Simulation summary

Bi2ZnCaBa (space group Cmc2_1) by GGA-PBEsol => enthalpy of formation -0.74 eV per atom
La3Pd6Zn2Al (space group P-3m1) by r²SCAN => enthalpy of formation -0.72 eV per atom
Cu3PtCo3 (space group R3m) by AM05 (remark: doubtful: it includes the strain energy of another functional's geometry) => enthalpy of formation 0.16 eV per atom
CrBa2O3F (space group P4/nmm) by HSE => enthalpy of formation -2.87 eV per atom
VNb2B6 (space group R-3m) by DFT-LDA (remark: doubtful: it includes the strain energy of another functional's geometry) => enthalpy of formation -0.73 eV per atom
ZnAgPtSc (space group F-43m) by MACE-MPA-0 (machine-learned potential) => enthalpy of formation -0.60 eV per atom
PtSn2S5Se (space group Cm), two-dimensional (2D) nanosheet, 1 layer by r2SCAN+D3(BJ) => enthalpy of formation -0.50 eV per atom
Ni3Co2Si10 (space group Immm) by GGA-PBEsol => enthalpy of formation -0.54 eV per atom
AlZn7 (space group I4/mmm) by PET-MAD-S 1.6 (machine-learned potential) => enthalpy of formation 0.02 eV per atom
BaSn5Te6 (space group C2/m) by DFT-LDA (remark: doubtful: it includes the strain energy of another functional's geometry) => enthalpy of formation -0.48 eV per atom
AlNi6Ti5 (space group Immm) by r²SCAN => enthalpy of formation -0.43 eV per atom
Mo2NbTa2S10 (space group Cm), two-dimensional (2D) nanosheet, 1 layer by rVV10 => enthalpy of formation -0.99 eV per atom
Al5Co4Fe (space group P4/mmm) by GGA-PBEsol => enthalpy of formation -0.57 eV per atom
Ga3Ta5 (space group I4/mcm) by HSE (remark: doubtful: it includes the strain energy of another functional's geometry) => enthalpy of formation -0.36 eV per atom [experiment: formation enthalpy = -226.4 kJ/mol (powder, direct synthesis calorimetry at 1373 K)]
FeRhS4 (space group P21/c) by r2SCAN+rVV10 (remark: doubtful: it includes the strain energy of another functional's geometry) => enthalpy of formation -0.60 eV per atom
NiFeTe (space group P-3m1) by r2SCAN+rVV10 => enthalpy of formation -0.13 eV per atom
Ag10AuPt (space group Cm) by r²SCAN (remark: doubtful: it includes the strain energy of another functional's geometry) => enthalpy of formation -0.02 eV per atom
Ni4GdAs2 (space group P4_2/mnm) by HSE (remark: doubtful: it includes the strain energy of another functional's geometry) => enthalpy of formation -0.66 eV per atom
Y3NiPtAg3 (space group P-62c) by SevenNet-0 (machine-learned potential) => enthalpy of formation -0.59 eV per atom
In3PdZr12 (space group P4/mmm) by N12 => enthalpy of formation -0.25 eV per atom
Sn2Al2GaRhSc3 (space group Amm2) by SG4 (remark: doubtful: it includes the strain energy of another functional's geometry) => enthalpy of formation -0.74 eV per atom
InAuY (space group P-62m) by DFT-LDA (remark: doubtful: it includes the strain energy of another functional's geometry) => enthalpy of formation -0.83 eV per atom
Ge2Sb2SeTe4 (space group Cm) by r²SCAN => enthalpy of formation -0.06 eV per atom
ordered Al0.3In0.1Ga0.6P (space group P1) by DFT-LDA (remark: doubtful: it includes the strain energy of another functional's geometry) => enthalpy of formation -0.44 eV per atom
Sn3K2Te5 (space group C2/m) by SCAN (remark: doubtful: it includes the strain energy of another functional's geometry) => enthalpy of formation -0.53 eV per atom
AuRhNb (space group I4mm) by GGA-PBEsol => enthalpy of formation -0.33 eV per atom
BiUTe (space group P4/nmm) by GGA-PBEsol => enthalpy of formation -0.31 eV per atom
ordered MgGe0.5Si0.5O3 (space group P2_1/c) by r2SCAN+rVV10 => enthalpy of formation -2.63 eV per atom
NiBe5MgO8 (space group Immm) by r²SCAN => enthalpy of formation -2.16 eV per atom
Ga4V8BC3 (space group R3m) by GGA-PBEsol => enthalpy of formation -0.52 eV per atom
Ga2Fe2S5 (space group P6_3/mmc), two-dimensional (2D) nanosheet, 1 layer by SevenNet-l3i5 (machine-learned potential) (remark: not the ground state; doubtful: it includes the strain energy of another functional's geometry) => enthalpy of formation -0.46 eV per atom
Sc2AlN (space group P63/mmc) by MS-PBEl => enthalpy of formation -1.11 eV per atom